When AgCuIn4 (I422) is calculated with PBEsol, the unit-cell parameter a is 6.759 angstrom, the c is 5.343 angstrom, the mass per unit volume is 8.581 g/cm³, the average distance from each atom to its closest neighbor is 2.808 angstrom and the shortest interatomic contact is 2.671 angstrom. When a neutral Zn vacancy in ordered Cd0.5Zn0.5O (Cm) (+3% biaxial strain in the (10-10) plane of the ordered structure, 36-atom supercell) is calculated with PBE (remark: doubtful: the moment doesn't fit the electron count, so bands are partly filled on this k-mesh), the net magnetic moment of the simulation cell (spin only) is 1.78 Bohr magnetons and the largest atomic spin magnetic moment is 0.232 Bohr magnetons. When a neutral Ge vacancy in ordered Si0.5Ge0.25Sn0.25 (Pmm2) (32-atom supercell, referenced to the pure elements) is calculated with r²SCAN+rVV10 (remark: doubtful: it includes the strain energy of another functional's geometry), the formation energy E_f is 2.41 eV. We ran PBE on neutral interstitial H in Al3Rh (Pm-3m) (supercell size: 32 atoms) and found that its electronic density of states near the Fermi level (within about 0.4 eV) is 0.332 states/eV per atom. We ran PBEsol on the (11-20) surface of AgAuBa2Bi2 (P-6m2) (film thickness 7.5 Å) and found that its E_vac − EF is 3.23 eV. Experiment gives In0.5Ga0.5N (alloy, wurtzite, P63mc) a band gap of 1.75 eV (film, 295 K, optical absorption). We ran HSE06 on a neutral Ga vacancy (site 2 of 2) in ordered In0.5Ga0.5N (P3m1) (supercell size: 32 atoms) (remark: doubtful) and found that its calculated maximum bandgap in the neighbourhood of the Fermi energy is 0.921 eV. We ran PBE+D3(BJ) on the (11-20) surface of ordered Sn0.25Ge0.75 (R3m) (6.3 Å film with H-terminated surfaces) and found that its calculated lowest direct bandgap is 1.436 eV. We ran PBE on Cd3S3SeZn (Pmm2) and found that its unit-cell parameter a is 4.153 angstrom, its unit-cell parameter b is 8.271 angstrom and its c is 5.900 angstrom.